| Compound | Space group | Case | measured | Functional | Mean atomic volume [A^3/atom] |
|---|---|---|---|---|---|
| magnesium metatitanate (MgTiO3) | Cmcm | - | MgTiO3 (R-3): volume = 10.25 Å³/atom (diffraction) | DFT-PBEsol | 9.6 |
| MgZnPN3 | Cm | 2/2 SL | - | DFT-PBEsol | 10.6 |
| SrMgNiPdSi2 | P2/c | 2/2 SL | - | SevenNet-0 (machine-learned potential) | 18.7 |
| rock-salt AgBr | Fm-3m | - | volume = 24.04 Å³/atom (diffraction) | PET-OMat-S+D3(BJ) (machine-learned potential) | 23.5 |
| TaNbN2 | Pmma | 3 + 3 superlattice | - | DFT-PBEsol | 10.4 |
| potassium sodium indium arsenide KNaIn2As2 | P21/m | 2/2 SL | - | DFT-r2SCAN | 29.1 |
| ordered Ba0.5Sr0.5C2 | Cm | 1/1 SL | - | PET-OMat-S+D3(BJ) (machine-learned potential) | 21.0 |
| Fe3CoPdPt intermetallic | P2/m | 2/2 SL | - | DFT-PBEsol | 12.5 |